Simulation summary

- HfTiO4 (space group I-4m2), at 10 GPa: DFT-LDA average high-frequency dielectric constant 5.385, n_avg (long-wavelength limit, mean over directions) 2.320, extraordinary minus ordinary refractive index -0.157 [measured: HfTiO4 (orthorhombic, Pbcn): refractive index 2.2 (film, at 550 nm, annealed, XPS Hf:Ti 0.38:0.62)]
- HfZr2NbO8 (space group P-4m2): DFT (PBEsol) formation energy per atom -3.29 eV/atom
- Sr3LaTaAl3O12 (space group Amm2): DFT (PBEsol) formation energy per atom -3.12 eV/atom
- Rb2Sn2H5Br (space group P4/mmm), at 2 GPa: DFT (PBE) cell volume per atom 20.5 Å3/atom
- TiSi2O6 (space group C2): WC (remark: doubtful: it includes the strain energy of another functional's geometry) formation energy per atom -2.84 eV/atom
- cubic KTaO3, -2% biaxial strain in the (001) plane: GW (G0W0@PBE) calculated electronic band gap 3.26 eV [measured: unstrained KTaO3 (perovskite, Pm-3m): band gap 3.5 eV]
- C40 NbSi2 (space group P6422): DFT (PBE) elastic constant C33 441.1 GPa, elastic constant C44 133.1 GPa [measured: C33 468 GPa (single crystal, resonant ultrasound spectroscopy), C44 145.3 GPa (single crystal, resonant ultrasound spectroscopy)]
- K2SnGeCl6 (space group Pm): SevenNet-0 (machine-learned potential) (remark: without LO-TO splitting) highest optical phonon frequency at Γ 294 1/cm
- Ca2YMn3O8 (space group P4/mmm): r2SCAN meta-GGA total magnetic moment per atom 0.86 Bohr magnetons per atom
- FeCoB (space group Ima2), +3% biaxial strain in the (001) plane, other dimensions held: DFT (PBEsol) total magnetic moment per atom 1.03 Bohr magnetons per atom
- hexagonal Ni2In (space group P63/mmc), at 6 GPa: DFT (PBEsol) cell volume per atom 13.0 Å3/atom [measured: Ni2In (P63/mmc) at ambient pressure: volume 12.97 Å³/atom (diffraction)]
- SrAg4PbO4 (space group C2), +1.5% biaxial strain in the (010) plane: r2SCAN meta-GGA calculated electronic band gap 2.15 eV